First-principles data

| compound | space group | case | method | computed band gap [eV] | expt. |
|---|---|---|---|---|---|
| ordered SnS1.75Se0.25 | R3m | - | PBE0@PBE | 2.42 | - |
| AgAlO2 | R3m | at 1.5 GPa | r²SCAN | 1.48 | AgAlO2 (Pna21) at ambient pressure: band gap = 2.95 eV (powder) |
| Rb2ZrWCl6 | P-3m1 | - | HSE06@PBE | 0.86 | - |
| GaBi | Pm-3m | - | WC | 0.00 | - |
| beta-quartz GeO2 | P6222 | - | HSE06@PBE | 4.86 | GeO2 (rutile, P42/mnm): band gap = 4.68 eV (10 K, optical absorption) |
| beta-cristobalite SiO2 | I-42d | - | r²SCAN | 6.57 | SiO2 (phase not stated): band gap = 9.0 eV (indirect) |
| ZnSc2O4 | Fd-3m | +1% biaxial strain in the (001) plane | GGA-PBEsol | 2.97 | - |
| Li3VO4 | Pmn2_1 | +1.5% biaxial strain in the (001) plane, other dimensions held | GGA-PBEsol | 3.98 | unstrained Li3VO4 (Pmn21): optical gap = 3.87 eV (single crystal, UV-visible transmission edge) |